DFT results

* AlMoN2 in P-3m1, no. 164: PET-OMat-S (machine-learned potential) V/N 9.3 A^3/atom
* HgZnSSe in P3m1: DFT-PBEsol V/N 23.9 A^3/atom
* trihafnium tetranitride (Hf3N4) in Fd-3m, no. 227: SevenNet-l3i5+D3(BJ) (machine-learned potential) V/N 13.1 A^3/atom; vs experiment: Hf3N4 (I-43d): volume 10.75 Å³/atom (diffraction)
* Ta4Co7Ge6 in Im-3m: DFT-PBEsol V/N 13.2 A^3/atom
* In3PAsSb in Cm, no. 8: DFT-PBE V/N 31.1 A^3/atom
* rutile GeO2 in P42/mnm: DFT (LDA) V/N 9.2 A^3/atom; vs experiment: volume 9.26 Å³/atom (diffraction)
* SiSn in P6_3/mmc, no. 194: PET-OMat-S (machine-learned potential) V/N 23.3 A^3/atom
* CaSrTi2O6 in P4/mmm, no. 123: DFT-PBEsol V/N 11.6 A^3/atom